Computed values

When Pt2SeTe3 (C2/m) is calculated with DFT (PBEsol), the density is 10.18 g/cm³, the mean distance to the nearest neighbour is 2.621 Å, the lattice constant a is 10.16 Å, the lattice constant b is 7.951 Å, the lattice constant c is 8.536 Å and the β of the conventional cell is 126.2 °. We ran PET-OMat-S (machine-learned potential) on Co1 Cu2 Sn1 (Pmmn) and found that its volume is 14 Å³/atom. We ran HSE06 hybrid DFT on Ga1 I1 Mn1 Te2 (P2/m) and found that its magnetic moment is 0.0 μB/atom. When GaSb (gallium(III) antimonide) (-1.5% uniaxial strain along [111]) is calculated with PET-OMAD-S (machine-learned potential), the lowest optical phonon at the zone centre (negative if imaginary) is 216.0 cm⁻¹. When Zn2SnGeO6 (R3) is calculated with DFT (PBEsol), the hole mass (harmonic mean over directions) is 2.362 m_e. We ran GW (G0W0@PBE) on 1T-HfS2 (P-3m1) and found that its calculated band gap is 1.7 eV. Measurements on HfS2 (P-3m1) find a band gap of 2.02 eV (300 K, transmittance and thermoreflectance). We ran r2SCAN meta-GGA on Ti2CN (Cmmm) (+2.4% shear strain between [001] and [100]) and found that its mean distance to the nearest neighbour is 2.126 Å, its shortest distance from N to its first shell of neighbours is 2.129 Å and its longest distance from N to its first shell of neighbours is 2.173 Å. We ran BLYP on ordered PtGe0.5Si0.5 (Pmma) (remark: doubtful: it includes the strain energy of another functional's geometry) and found that its formation energy is -0.3 eV/atom. When a 2D slab of Ge1 S1 Se1 is calculated with PW91 (remark: doubtful), the electron affinity is 6.0 eV. When HfSiO4 (hafnium(IV) silicate) (F-43m) (-1% biaxial strain in the (111) plane) is calculated with DFT-LDA, the electron effective mass is 0.65 m_e. When Ti4PdPt3Ge4 (P-43m) is calculated with DFT (PBEsol), the volume is 17 Å³/atom. We ran Stillinger-Weber (force field) on Cd3HgZn2S6 (Cm) (+2.4% uniaxial strain along [100]) and found that its energy relative to the unstrained cell is 3.402 meV/atom and its uniaxial stress, positive in tension is 2.063 GPa. When ordered MoS1.5Te0.5 (P-3m1) (P3m1 order with 5% unlike pairs) is calculated with PBE+D3(BJ), the energy relative to the P3m1 order with 20% unlike pairs is 5.737 meV/atom. We ran DFT (PBEsol) on B1 C2 N1 (P2221) (-2.4% biaxial strain in the (010) plane, other dimensions held) and found that its static dielectric constant is 7. When perovskite potassium metatantalate (+0.8% biaxial strain in the (111) plane) is calculated with DFT (PBEsol) (remark: doubtful; without LO-TO splitting), the highest zone-center phonon is 524 cm-1. In experiments on unstrained KTaO3 (cubic perovskite, Pm-3m), the highest zone-centre phonon is 838 cm⁻¹ (232 K, infrared reflectance). We ran DFT-LDA on CdI2-type stannic selenide (+3.6% shear strain between [1-100] and [0001]) (remark: without LO-TO splitting) and found that its highest zone-center phonon is 243 cm-1. When B2 nickel monoaluminide (-2.4% uniaxial strain along [001]) is calculated with PET-OMat-S (machine-learned potential), the lowest optical phonon at the zone centre (negative if imaginary) is 294.1 cm⁻¹. We ran vdW-DF on CdI2-type iron dichloride and found that its formation energy is -1.1 eV/atom. As measured, FeCl2 (R-3m) has a formation enthalpy of -341.79 kJ/mol (298.15 K). When Na2 Ni1 O2 (I4/mmm) is calculated with DFT (PBEsol) (remark: not the ground state), the shear modulus (Hill average) is 26.12 GPa, the Young's modulus (Hill average) is 65.82 GPa, the elastic constant C11 is 64.88 GPa, the elastic constant C12 is 23.60 GPa, the elastic constant C13 is 28.67 GPa and the elastic constant C33 is 148.3 GPa. When CaCo2O4 (Pnma) (-1% uniaxial strain along [100]) is calculated with r2SCAN meta-GGA, the volume is 9 Å³/atom. When Ga2Al3Sb5 (Cm) (-4.5% biaxial strain in the (001) plane) is calculated with DFT (PBE), the calculated band gap is 0.4 eV. When AlBNP (P-6m2) (+1.5% biaxial strain in the (0001) plane) is calculated with PBE+D3(BJ), the calculated band gap is 0.5 eV. We ran DFT (PBEsol) on Co1 Cs2 F6 Na1 (Fm-3m) and found that its magnetic moment is 0.4 μB/atom. When Sc2MnO3S (P-6m2) is calculated with PET-OMat-S (machine-learned potential) (remark: doubtful: it relaxed to a cell whose proportions differ from the given one's by over 8%), the bulk modulus is 47 GPa.